- In3HfRh8 [P3m1], on the lattice of Cd3HfRh8: r2SCAN average nearest-neighbor distance 2.685 angstrom, average of the 16 shortest interatomic distances from the In site 3.050 angstrom
- Mg2ZnCdO4 [P1, triclinic], P1 order: vdW-DF theoretical E_gap 1.94 eV
- TaNi6Cd [P4/mmm, tetragonal], -2% biaxial strain in the (001) plane: BEEF-vdW power reflection coefficient at 589 nm 61.36 %, refractive index n (λ = 589 nm) 3.022, k (589 nm) 3.887, refractive index n (λ = 193 nm) 1.256, k (193 nm) 1.904
- TaPb2 [Fddd, orthorhombic]: vdW-DF-cx electronic density of states near the Fermi level (within about 0.4 eV) 0.541 states/eV per atom
- Ba3Mg6Pt3Ag2Au [Fmm2, orthorhombic], +1.5% biaxial strain in the (010) plane: r2SCAN E_strain 2.797 meV/atom, mean biaxial stress (tension positive) 1.166 GPa
- bismuth triselenide (Bi2Se3) [Pccn, orthorhombic]: r2SCAN D_calc 6.608 g/cc, average nearest-neighbor distance 2.735 angstrom, cell length a 5.797 angstrom, cell parameter along the b axis 16.48 angstrom, c 6.892 angstrom, average Se-site bond length (first coordination sphere) 3.115 angstrom; vs experiment: Bi2Se3 (R-3m): density 7.51 g/cm³ (298 K)
- FeNb2Ga2 [P4/mbm, tetragonal]: rSCAN net spin moment 0.47 μ_B/atom
- Au2InBi [Pmmm, orthorhombic]: PBEsol mean atomic volume 23.7 Å³ per atom
- Cr2Pd3Pt3 [Fmmm, orthorhombic], spins alternating (010) planes: PBEsol (remark: doubtful) total energy with respect to the ferromagnetically initialized calculation 119.8 meV per Cr atom
- Mn3Pb3Se5Te [P3m1]: PBEsol net spin moment 1.22 μ_B/atom
- ScBiS3 [R3c], -2% biaxial strain in the (0001) plane: HSE06 theoretical E_gap 2.32 eV
- RuNi3Cu4 [Cmm2]: HISS (remark: doubtful) mean atomic volume 12.4 Å³ per atom
- KAuCdS2 [P2/c, monoclinic], -0.5% uniaxial strain along [100]: HSE06 conduction-band effective mass 0.41 m_0
- Rh4Ni3 [Cm]: PBEsol+DMFT long-time d-shell moment in the paramagnet (maximum over sites) 0.280 Bohr magnetons, maximum equal-time d-shell moment 1.298 Bohr magnetons, mass enhancement m*/m 1.625
- CsMg3ZnPAs2 [Pmm2]: TPSS harmonic average of the effective mass of holes over crystal directions 0.407 m_0
- W2MoS5Te [P3m1, trigonal]: vdW-DF2 harmonic average of the effective mass of holes over crystal directions 1.077 m_0
- rhombohedral Lu6MoO12, -3% uniaxial strain along [0001]: PET-OMat-S+D3(BJ) (machine-learned potential) E_strain 8.882 meV/atom, uniaxial stress (tension positive) -7.730 GPa
- C4HClN2S2 [P21/c, monoclinic], at 0.5 GPa: rVV10 (remark: without LO-TO splitting) top zone-centre optical mode 3081 cm⁻¹
- TeSe3O8 [Pm, monoclinic]: r2SCAN+D3(BJ) cell length a 4.497 angstrom, cell parameter along the b axis 5.128 angstrom, c 7.414 angstrom, D_calc 4.783 g/cc, average nearest-neighbor distance 1.721 angstrom, ∠(a, c) of the conventional cell 90.59 deg
- silver aluminum disulfide (AgAlS2) [P3m1, trigonal]: HSE06 theoretical E_gap 2.86 eV; vs experiment: AgAlS2 (I-42d): band gap 3.13 eV (single crystal, room-temperature gap)
- Ag2MgSiSeTe3 [Cm]: PBEsol (remark: without LO-TO splitting) top zone-centre optical mode 367 cm⁻¹
- BaAu2AlGa [Pmm2], +1.2% shear strain between [010] and [001]: MACE-MPA-0 (machine-learned potential) E_strain 0.294 meV/atom, shearing stress (τ) 0.337 GPa
- CrCu5 [Cmmm, orthorhombic]: PET-OMat-S (machine-learned potential) bulk modulus 128 GPa
- Mn4Fe3Pd [Fmmm, orthorhombic]: r2SCAN electronic density of states near the Fermi level (within about 0.2 eV) 1.063 states/eV per atom, spin polarization P close to the Fermi level -19.78 %, maximum local spin moment 3.209 Bohr magnetons